zinc-blende CuI: calculated and measured properties

TO phonon: calculated: BLYP 96.5 cm⁻¹; DFT-HSE06 122 cm⁻¹; B3LYP 103 cm⁻¹; SCAN 125 cm⁻¹; DFT (LDA) 155 cm⁻¹; AM05 137 cm⁻¹; HSE06+D3 146 cm⁻¹; DFT-r2SCAN 130 cm⁻¹; PBE0 123 cm⁻¹; PET-MAD, harmonic, on a structure that the potential relaxed and DFT didn't 135 cm⁻¹; DFT-PBE 122 cm⁻¹; DFT-PBEsol 144 cm⁻¹; revTPSS 130 cm⁻¹; PBE+D3 143 cm⁻¹ | lab: 128 cm⁻¹ (zinc blende, 190 K, Raman); 133 cm⁻¹ (zincblende, 40 K)
Bulk modulus: calculated: PBE0 37.2 GPa; vdW-DF 31.83 GPa; DFT-HSE06 36.6 GPa; DFT (LDA) 56.5 GPa; DFT-PBEsol 49.3 GPa; RPA, on the r²SCAN+rVV10 structure 42.7 GPa; PET-OMAD-S (machine-learned potential) 48.81 GPa; RPBE 30.9 GPa; WC 53.03 GPa; DFT-PBE 38.46 GPa; revPBE 32.9 GPa; DFT-r2SCAN 44 GPa; rSCAN 42.95 GPa; r²SCAN+rVV10 47 GPa | lab: 36.6 GPa (powder, high-pressure neutron diffraction); 35.5 GPa
Electronic dielectric constant: calculated: BLYP 6.11; r²SCAN, on the r²SCAN+rVV10 structure 5.76; PBE0 4.88; r²SCAN+D3 5.76; DFT-PBE 6.37; DFT (LDA) 6.8; r²SCAN+rVV10 5.77; r²SCAN, on the r²SCAN+D4 structure 5.74; revPBE 6.11; DFT-PBEsol 6.7; DFT-r2SCAN 5.75; r²SCAN+rVV10 with independent particles and r²SCAN+rVV10's gap, on the r²SCAN+rVV10 structure 6.1; r²SCAN+rVV10 shifted to the HSE06 gap 5.32; DFT-HSE06 4.93 | lab: 4.84
Density: calculated: PBE+D3(BJ) 5.852 g/cm³; r²SCANh 5.74 g/cm³; PBE0 5.6 g/cm³; DFT-PBE 5.553 g/cm³; DFT-HSE06 5.59 g/cm³; r²SCAN+D3 5.91 g/cm³; DFT-PBEsol 6.027 g/cm³; DFT-r2SCAN 5.79 g/cm³; HSEsol 5.88 g/cm³; HSE06+D3 5.96 g/cm³; r²SCAN+D4 5.88 g/cm³; r²SCAN+rVV10 5.91 g/cm³; r²SCAN+D3(BJ) 5.925 g/cm³; vdW-DF-cx 5.91 g/cm³ | lab: 5.67 g/cm³ (cubic, 298 K); 5.62 g/cm³ (288 to 298 K); 5.68 g/cm³ (marshite, measured specific gravity); 5.63 g/cm³ (marshite)
Formation energy: calculated: DFT-r2SCAN -0.192 eV/atom; SevenNet-l3i5 (machine-learned potential) -0.247 eV/atom; rVV10 -0.121 eV/atom; DFT-HSE06 -0.384 eV/atom; revPBE+D3 0.038 eV/atom; PET-OMat (a learned potential that was trained on PBE), at its own relaxed structure and not DFT's -0.146 eV/atom; PBE0 -0.394 eV/atom; PET-MAD-S 1.6+D3(BJ) (machine-learned potential) -0.332 eV/atom; MS2 -0.031 eV/atom; revTPSS 0.035 eV/atom; DFT-PBE -0.145 eV/atom; r²SCAN, corrected for spin-orbit coupling -0.177 eV/atom; DFT (LDA) -0.327 eV/atom; r²SCAN+rVV10 -0.168 eV/atom | lab: -67.8 kJ/mol, or -0.351 eV/atom (formation enthalpy, 298.15 K)
Static dielectric constant: calculated: HSE06+D3 6.17; DFT-PBE 8.07; BLYP 9.37; r²SCAN+rVV10 6.91; r²SCAN0 6.19; DFT-HSE06 6.58; r²SCANh 6.59; B3LYP 7.44; DFT-PBEsol 7.77; r²SCAN+D4 6.95; PBE0 6.51; DFT (LDA) 7.69; revPBE+D3 7.33; DFT-r2SCAN 7.05 | lab: 6.5 (experimental value quoted from Hanson et al.)